crystal	symmetry	case	method	remark	result	experiment
ScBN2	P3m1	-	PBE	-	calculated Eg 2.11 eV	-
BiSbTe3	-	2D form, ε_biax = -3% in plane	HSE06@PBE	-	electron affinity χ 3.58 eV	-
hexagonal close-packed Al	-	4.5 GPa	PBEsol	-	D(E) averaged from about 0.2 eV below to about 0.2 eV above EF 0.410 states/eV per atom; average electron speed at the Fermi level 14.50 10⁵ m/s	-
mullite-type Al4Bi2O9	-	-	PBE	-	longest Bi–neighbour distance in the first coordination sphere 2.415 angstrom	-
NbSeSBr2	-	2D form	PBE0@PBE	-	calculated Eg 3.06 eV	-
rhombohedral Bi	R-3m	+1.5% biaxial strain in the (0001) plane, other dimensions held	PET-MAD-S 1.6 (machine-learned potential)	-	strain energy 4.079 meV per atom; ⟨σ∥⟩ (tension positive) 1.149 GPa	-
TiSi	Cmmm	-	PBEsol	-	mean atomic volume 14.1 Å^3/atom	-
Pt2Mo-type Ni2V	Immm	(100) in-plane biaxial strain of -1.5%	MEAM (force field)	doubtful: it relaxed to a cell whose proportions differ from the given one's by over 8%	mean atomic volume 12.0 Å^3/atom	unstrained Ni2V (Immm): volume 11.57 Å³/atom (diffraction)